DFT results

Task: estimate the GFN1-xTB (tight binding) result for SiSn in Cm.
Answer: volume 26.7 Å³/atom

Q: What does PBE+D3(BJ) give for S₄TaW in P-6m2, #187 (-0.5% biaxial strain in the (0001) plane)?
A: The volume is 17.9 Å³/atom.

Task: estimate the PET-MAD-S 1.6 (machine-learned potential) result for HfN₃NbZr in I4mm, #107 (+0.8% biaxial strain in the (001) plane).
Answer: volume 11.7 Å³/atom

Q: What does DFT-r2SCAN give for As₅In₆N in P31m, #157 (-2.4% biaxial strain in the (0001) plane)?
A: The volume is 24.9 Å³/atom.

Q: What does r2SCAN+D3(BJ) give for monoclinic NbTe2 in C2/m (+0.8% biaxial strain in the (001) plane)?
A: The volume is 26.6 Å³/atom.
Measurements on unstrained NbTe2 (C2/m) find a volume of 26.20 Å³/atom (diffraction).

Q: What does DFT-PBEsol give for In2AlN2P in Pm?
A: The volume is 16.3 Å³/atom.

Q: What does SevenNet-0 (machine-learned potential) give for Ge₂N₄Si in Cc, #9?
A: The volume is 10.9 Å³/atom.

Q: What does DFT-PBEsol give for Fe₃Zn₄ in C2/m, #12?
A: The volume is 12.2 Å³/atom.

Q: What does GFN1-xTB (tight binding) give for BN in P-6m2, #187 (+1.5% uniaxial strain along [11-20])?
A: The volume is 9.3 Å³/atom.
Measurements on unstrained BN (F-43m) find a volume of 5.91 Å³/atom (diffraction).

Task: estimate the DFT-PBE result for Al₂BBi₄Ga in P3m1, #156.
Answer: volume 30.2 Å³/atom

Task: estimate the DFT-PBEsol result for Fe₂PdPt in Pmmm, #47.
Answer: volume 13.3 Å³/atom

Q: What does WC give for Li₂O in Fm-3m, #225 (+3.6% biaxial strain in the (110) plane)?
A: The volume is 8.8 Å³/atom.
Measurements on unstrained Li2O (Fm-3m) find a volume of 8.26 Å³/atom (diffraction).

Q: What does PET-MAD-S 1.6 (machine-learned potential) give for scheelite-type LuO₄V in I4₁/a, #88?
A: The volume is 11.3 Å³/atom.
In experiments on LuO4V (I41/amd), the volume is 12.80 Å³/atom (298 K, diffraction).

Q: What does MACE-MPA-0+D3(BJ) (machine-learned potential) give for α-F₂HK in I4/mcm, #140?
A: The volume is 13.9 Å³/atom.
In the lab, it shows a volume of 13.68 Å³/atom (diffraction).

Q: What does DFT-PBEsol give for AlGa₃In₄N₈ in P3m1, #156?
A: The volume is 13.3 Å³/atom.

Task: estimate the CHGNet 0.3.0 (machine-learned potential) result for CrF₆FeNa₂ in C2/m, #12 (-1% biaxial strain in the (001) plane).
Answer: volume 12.3 Å³/atom

Task: estimate the DFT-PBE result for Ge11C in P3m1.
Answer: volume 21.9 Å³/atom

Q: What does GFN1-xTB (tight binding) give for ordered CoGe₀.₂₅Si₀.₇₅ in R3, #146 (+2% uniaxial strain along [11-20])?
A: The volume is 11.7 Å³/atom.

Task: estimate the DFT-PBE result for GeHf₃ in Pm-3n, #223.
Answer: volume 20.2 Å³/atom

Task: estimate the DFT-PBEsol result for C₂Pb₅Si in P3m1, #156.
Answer: volume 22.6 Å³/atom

Q: What does DFT-PBEsol give for Ba₂NiO₆W in Fm-3m, #225?
A: The volume is 12.8 Å³/atom.
As measured, it has a volume of 13.12 Å³/atom (diffraction).

Q: What does DFT-PBEsol give for ordered InTe₀.₅S₀.₅ in Fmmm, #69 (-1% biaxial strain in the (001) plane)?
A: The volume is 27.7 Å³/atom.

Q: What does PET-MAD-S 1.6 (machine-learned potential) give for SnMoO4F2 in Pmmm (at 6 GPa)?
A: The volume is 14.6 Å³/atom.

Task: estimate the DFT-PBE result for Cd₂S₂SeZn in Imm2, #44.
Answer: volume 25.0 Å³/atom